Calculated properties

| Formula | Symmetry | Case | Method | Remark | Highest-frequency Γ mode without LO–TO splitting [cm-1] | measured |
|---|---|---|---|---|---|---|
| PbSnC2 | #115 | - | DFT-PBEsol | without LO-TO splitting | 592 | - |
| B2 RuAl | Pm-3m | +2.4% biaxial strain in the (001) plane, other dimensions held | DFT (r2SCAN) | without LO-TO splitting | 297 | - |
| Mg2AgCd | #225 | at 8 GPa | DFT-PBEsol | without LO-TO splitting | 268 | - |
| hcp Al | P63/mmc | - | DFT-PBEsol | without LO-TO splitting | 319 | - |
| delta′-NbN | #194 | +1% uniaxial strain along [0001] | MACE-MPA-0 (machine-learned potential) | without LO-TO splitting | 601 | - |
| Li4Fe4As3Bi | P4mm | - | MACE-MPA-0 (machine-learned potential) | without LO-TO splitting | 382 | - |
| WMoSi4 | #65 | +1.5% biaxial strain in the (100) plane | PET-OMAD-S (machine-learned potential) | without LO-TO splitting | 398 | - |
| W2MoN3 | #187 | +2% biaxial strain in the (0001) plane | DFT-PBEsol | without LO-TO splitting | 481 | - |
| TaNbP2 | #44 | -1% uniaxial strain along [100] | DFT-PBEsol | doubtful: the k-mesh, or the interpolation on it, may be too coarse; without LO-TO splitting | 401 | - |
| wurtzite MgTe | P63mc | - | PET-MAD-S 1.6 (machine-learned potential) | without LO-TO splitting | 279 | - |
| AgCuAl4 | P4/mmm | - | DFT-PBE | without LO-TO splitting | 317 | - |
| Na4SSe | #38 | - | DFT-PBE | without LO-TO splitting | 247 | - |
| Hg2SeS | #115 | -2.4% biaxial strain in the (100) plane | DFT (LDA) | without LO-TO splitting | 251 | - |
| MgYGaSnN4 | #6 | - | DFT (r2SCAN) | without LO-TO splitting | 659 | - |
| TiSiC2 | #186 | - | DFT-PBE | without LO-TO splitting | 784 | - |
| HfSe2 | #141 | - | DFT-PBEsol | without LO-TO splitting | 205 | - |
| Pb2ZnS2Se | #156 | - | PET-OMAD-S (machine-learned potential) | without LO-TO splitting | 259 | - |
| Sn5GePb4 | #44 | - | PET-MAD-S 1.6 (machine-learned potential) | without LO-TO splitting | 198 | - |
| Cd3SeTe2 | #156 | at 1.5 GPa | PBE+D3 | without LO-TO splitting | 192 | - |
| BaTiO3 | Amm2 | +2.4% biaxial strain in the (001) plane, other dimensions held | DFT-PBEsol | without LO-TO splitting | 520 | unstrained BaTiO3 (Amm2): highest zone-centre phonon = 532 cm⁻¹ (Raman scattering) |
| KLiTe | #129 | +2% biaxial strain in the (001) plane, other dimensions held | DFT-PBEsol | without LO-TO splitting | 331 | - |
| TiO2 | #180 | - | r²SCAN+D3(BJ) | without LO-TO splitting | 996 | TiO2 (rutile, P42/mnm): highest zone-centre phonon = 826 cm⁻¹ (Raman-active B2g mode) |
| YMoPt2 | Amm2 | - | SevenNet-0 (machine-learned potential) | doubtful: it relaxed to a cell whose proportions differ from the given one's by over 8%; without LO-TO splitting | 191 | - |
| Cu5Cl4Br | #139 | - | GFN1-xTB (tight binding) | without LO-TO splitting | 247 | - |
| LaAg2 | #191 | - | CHGNet 0.3.0 (machine-learned potential) | without LO-TO splitting | 124 | - |
| Al2PAs | #115 | -1.2% biaxial strain in the (001) plane | DFT-PBE | without LO-TO splitting | 409 | - |
| Al3NbO7 | Cmmm | - | SevenNet-0 (machine-learned potential) | without LO-TO splitting | 1010 | - |
| V2MnNi | #123 | - | SevenNet-l3i5 (machine-learned potential) | without LO-TO splitting | 263 | - |
| TaP | #109 | +1.12% shear strain between [100] and [001] | PET-OMAD-S (machine-learned potential) | without LO-TO splitting | 395 | unstrained TaP (I41md): highest zone-centre phonon = 411 cm⁻¹ (single crystal, Raman at room temperature) |
| Ga7PAs5Sb | #160 | - | PET-OMAD-S (machine-learned potential) | without LO-TO splitting | 350 | - |
| AgBiCl4 | C2/m | - | SevenNet-l3i5+D3(BJ) (machine-learned potential) | without LO-TO splitting | 240 | - |
| marcasite-type FeSe2 | Pnnm | - | PET-OMat-S (machine-learned potential) | without LO-TO splitting | 304 | - |